Calculated properties

## trigonal Te (P3221), -1.6% biaxial strain in the (0001) plane
r2SCAN+D3(BJ) results
unit-cell edge length a: 4.394 Å
length of lattice vector c: 6.000 Å
crystallographic density D$_{x}$: 6.337 g cm⁻³
mean NN distance: 2.861 Å
shortest Te–neighbor distance in the first coordination shell: 2.861 Å
maximum first-shell Te–neighbour separation r$_{max}$: 2.861 Å
measured: unstrained Te (A8, P3121): a = 4.45 Å (293 K); unstrained Te (hexagonal-rhombohedral, P3121): density 6.24 g/cm³ (293 K)

## Al$_{4}$As$_{2}$NP (R3m), at 3 GPa
r2SCAN meta-GGA results
unit-cell edge length a: 3.719 Å
length of lattice vector c: 36.73 Å
crystallographic density D$_{x}$: 3.428 g cm⁻³
mean NN distance: 2.201 Å
shortest As–neighbor distance in the first coordination shell: 2.349 Å
maximum first-shell As–neighbour separation r$_{max}$: 2.410 Å

## CoZnOTe (R3m)
DFT (PBE) results
unit-cell edge length a: 3.497 Å
length of lattice vector c: 19.16 Å
crystallographic density D$_{x}$: 6.577 g cm⁻³
mean NN distance: 2.095 Å
shortest O–neighbor distance in the first coordination shell: 1.966 Å
maximum first-shell O–neighbour separation r$_{max}$: 2.033 Å

## Al$_{2}$AsP (R3m), (0001) plane strained biaxially by -3%
DFT (PBE) results
unit-cell edge length a: 3.853 Å
length of lattice vector c: 39.54 Å
crystallographic density D$_{x}$: 3.132 g cm⁻³
mean NN distance: 2.386 Å
shortest P–neighbor distance in the first coordination shell: 2.368 Å
maximum first-shell P–neighbour separation r$_{max}$: 2.383 Å

## Ba$_{2}$NbO$_{6}$Sn (P4/mmm)
DFT (PBEsol) results
unit-cell edge length a: 4.148 Å
length of lattice vector c: 8.319 Å
crystallographic density D$_{x}$: 6.754 g cm⁻³
mean NN distance: 2.212 Å
shortest O–neighbor distance in the first coordination shell: 1.959 Å

## SnGe3Te4 (Cm)
DFT (PBEsol) results
unit-cell edge length a: 7.442 Å
unit-cell edge length b: 4.220 Å
length of lattice vector c: 14.12 Å
crystallographic density D$_{x}$: 6.455 g cm⁻³
mean NN distance: 2.862 Å
lattice parameter β (conventional cell): 100.8 °

## spinel zinc indate (Fd$\bar{3}$m)
DFT (PBE) results
unit-cell edge length a: 9.044 Å
crystallographic density D$_{x}$: 6.448 g cm⁻³
mean NN distance: 2.097 Å

## copper scandium oxide (P$\bar{6}$m2), at 7.5 GPa
DFT (PBEsol) results
unit-cell edge length a: 3.555 Å
length of lattice vector c: 4.204 Å
crystallographic density D$_{x}$: 5.070 g cm⁻³
mean NN distance: 2.053 Å
shortest Sc–neighbor distance in the first coordination shell: 2.053 Å
maximum first-shell Sc–neighbour separation r$_{max}$: 2.102 Å

## O3-NaScO2 (R-3m), +2.4% uniaxial strain along [0001]
DFT (PBE) results
unit-cell edge length a: 3.178 Å
length of lattice vector c: 16.83 Å
crystallographic density D$_{x}$: 3.384 g cm⁻³
mean NN distance: 2.236 Å
shortest O–neighbor distance in the first coordination shell: 2.152 Å
maximum first-shell O–neighbour separation r$_{max}$: 2.152 Å
measured: unstrained NaScO2 (R-3m): a = 3.166, c = 16.27 Å (diffraction)

## InNa (Fd$\bar{3}$m)
DFT (PBE) results
unit-cell edge length a: 7.461 Å
crystallographic density D$_{x}$: 4.408 g cm⁻³
mean NN distance: 3.231 Å
measured: a = 7.312 Å (NaTl type (B32)), density 4.7 g/cm³ (B32)

## 1T-hafnium diselenide (P$\bar{3}$m1)
PBE+D3(BJ) results
unit-cell edge length a: 3.714 Å
length of lattice vector c: 6.080 Å
crystallographic density D$_{x}$: 7.692 g cm⁻³
mean NN distance: 2.666 Å
shortest Hf–X distance (X any atom): 2.666 Å
measured: a = 3.748, c = 6.159 Å (octahedral coordination), density 7.46 g/cm³

## TiNbN2 (P-6m2)
DFT (PBEsol) results
unit-cell edge length a: 2.937 Å
length of lattice vector c: 5.297 Å
crystallographic density D$_{x}$: 7.083 g cm⁻³
mean NN distance: 2.144 Å

## GeMg$_{3}$O$_{6}$Sn$_{2}$ (Pmm2), at 6 GPa
PBE+D3(BJ) results
unit-cell edge length a: 3.213 Å
unit-cell edge length b: 11.04 Å
length of lattice vector c: 4.426 Å
crystallographic density D$_{x}$: 5.065 g cm⁻³
mean NN distance: 1.985 Å
avg. NN distance at the Mg site (4 neighbors): 1.949 Å

## Hf$_{3}$N$_{5}$Ti$_{2}$ (R$\bar{3}$m), -2% uniaxial deformation along [0001]
DFT (PBE) results
unit-cell edge length a: 3.160 Å
length of lattice vector c: 37.44 Å
crystallographic density D$_{x}$: 10.79 g cm⁻³
mean NN distance: 2.201 Å
shortest Ti–neighbor distance in the first coordination shell: 2.145 Å
maximum first-shell Ti–neighbour separation r$_{max}$: 2.203 Å

## AlMo$_{6}$Pt (Pm$\bar{3}$)
DFT (PBE) results
unit-cell edge length a: 4.991 Å
crystallographic density D$_{x}$: 10.65 g cm⁻³
mean NN distance: 2.536 Å

## Cr$_{2}$CsF$_{8}$Rb (Pmmn)
PBE+U results
unit-cell edge length a: 7.720 Å
unit-cell edge length b: 7.737 Å
length of lattice vector c: 6.612 Å